Compound & Symmetry & Theory & Remark & Result & measured \\
\hline
Ho2GeCl2 & P-3m1 & HSE & 4f levels left out & theoretical least direct gap 0.91 eV & - \\
wurtzite LaN & #186 & HSE & - & theoretical least direct gap 2.34 eV & - \\
fluorite-type BaF2 & - & HSE & - & theoretical least direct gap 8.95 eV; theoretical band gap with spin-orbit coupling 8.81 eV & smallest direct gap = 11.0 eV (far-UV reflectance), band gap = 10.5 eV \\
SiSe2 & #72 & HSE & - & theoretical least direct gap 3.05 eV & - \\
TlNbO4 & P2/c & HSE & - & theoretical least direct gap 3.68 eV & - \\
orthorhombic Sr2Si & - & HSE & - & theoretical least direct gap 0.79 eV & - \\
CuSbS & Pnma & HSE & - & theoretical least direct gap 0.65 eV & - \\
AgCrSe2 & R3m & HSE & - & theoretical least direct gap 1.93 eV; theoretical band gap with spin-orbit coupling 1.10 eV & band gap = 0.5 eV (ordered layered phase, single crystal, optical conductivity from reflectivity); AgCrSe2 (R3m): smallest direct gap = 0.84 eV (film, 100 nm, optical absorption edge) \\
Na2AlBO4 & #82 & HSE & - & theoretical least direct gap 6.69 eV & - \\
BaCd2(PO4)2 & #148 & HSE & - & theoretical least direct gap 4.47 eV & - \\
RaLa2Sc2O7 & #136 & HSE & - & theoretical least direct gap 5.29 eV; density 6.63 g/cm³; energy above competing phases -32 meV/atom & - \\
ordered MgTe0.25Se0.75 & #215 & r2SCAN+rVV10 & - & theoretical least direct gap 2.65 eV & - \\
PbGa4O7 & Pmn21 & HSE & - & theoretical least direct gap 5.01 eV; theoretical band gap with spin-orbit coupling 4.29 eV & - \\
ordered AlSb0.5P0.5 & #115 & HSE & - & theoretical least direct gap 1.24 eV & - \\
CdAlSbTe & #160 & HSE & - & theoretical least direct gap 1.78 eV & - \\
K3AuSn4 & #59 & HSE & - & theoretical least direct gap 0.95 eV; theoretical band gap with spin-orbit coupling 0.81 eV & - \\